## PbAl2Co2Si in Imma
HISS results
cell volume per atom: 15 Å3/atom

## YNiHgGe2 in I-4m2, +0.75% biaxial strain in the (001) plane
r²SCAN results
cell volume per atom: 19 Å3/atom

## Co2MnY2 in Immm
r²SCAN results
remark: doubtful
cell volume per atom: 19 Å3/atom

## Au2Al in P-62m
r2SCAN-L results
cell volume per atom: 17 Å3/atom

## SnCuSb in P3m1
r²SCAN results
cell volume per atom: 24 Å3/atom

## PtLu2O2 in I4/mmm
GGA-PBEsol results
cell volume per atom: 16 Å3/atom

## Ga2In3AsSb4 in R3m
optB88-vdW results
cell volume per atom: 33 Å3/atom

## Zr2AgAl in Pmmm
MS-B86bl results
cell volume per atom: 19 Å3/atom

## AuLuSrS3 in Cmcm
HSE results
cell volume per atom: 22 Å3/atom

## Sc3C in R-3c
r²SCAN results
cell volume per atom: 19 Å3/atom

## CuNiGaAl in P4mm
SCAN results
cell volume per atom: 12 Å3/atom

## Ga2AgLiS4 in I-42m, under biaxial strain of +2.4% in the (001) plane
HISS results
cell volume per atom: 21 Å3/atom

## Au3Cu2Sn in R32
PET-OMat-S (machine-learned potential) results
cell volume per atom: 19 Å3/atom

## Zn2PtNiSr4N2 in I4/mmm
r²SCAN results
cell volume per atom: 22 Å3/atom

## NbLu2KO6 in R3
r²SCAN results
cell volume per atom: 14 Å3/atom

## CdSiP2 chalcopyrite, at p = 2 GPa
GGA-PBEsol results
cell volume per atom: 20 Å3/atom

## MnP-type NiSi
PET-OMAD-S (machine-learned potential) results
cell volume per atom: 12 Å3/atom
expt.: volume = 12.09 Å³/atom (diffraction)

## CuAg2Pt3 in P-3m1
MACE-MPA-0 (machine-learned potential) results
cell volume per atom: 16 Å3/atom

## AuPS2 in Cm, +2.4% uniaxial strain along [001]
DFT-LDA results
cell volume per atom: 20 Å3/atom

## TiWVC3 in P3m1, -1% biaxial strain in the (10-10) plane
r²SCAN results
cell volume per atom: 10 Å3/atom

## GaZn2InSr in Imm2
SOGGA11 results
cell volume per atom: 24 Å3/atom

## Ga4NP2As in Pmm2
GFN1-xTB (tight binding) results
cell volume per atom: 20 Å3/atom

## SeOF2 in Pca2_1
rVV10 results
cell volume per atom: 16 Å3/atom
expt.: volume = 16.44 Å³/atom (diffraction)

## PbS2 in Fd-3m
MACE-MPA-0 (machine-learned potential) results
cell volume per atom: 27 Å3/atom

## LaP2O4I in P4/mmm
GGA-PBEsol results
cell volume per atom: 15 Å3/atom

## WVGe4 in C2/m
GGA-PBEsol results
cell volume per atom: 15 Å3/atom

## Cu3AsS4 in P-43m
HSE results
cell volume per atom: 18 Å3/atom
expt.: Cu3AsS4 (Pmn21): volume = 18.27 Å³/atom (diffraction)

## SnIr2GeSe8 in P-1
HSE06+D3(BJ) results
cell volume per atom: 21 Å3/atom

## GeHf3C3Sn in Pmm2
r2SCAN+rVV10 results
cell volume per atom: 18 Å3/atom

## Cu2Zr3 in I4/mmm
SevenNet-l3i5 (machine-learned potential) results
cell volume per atom: 19 Å3/atom

## ZnAgAu2 in Cmmm
SCAN+rVV10 results
cell volume per atom: 16 Å3/atom

## Hf5Te in C2/m
MACE-MPA-0 (machine-learned potential) results
remark: doubtful: it relaxed to a cell whose proportions differ from the given one's by over 8%
cell volume per atom: 22 Å3/atom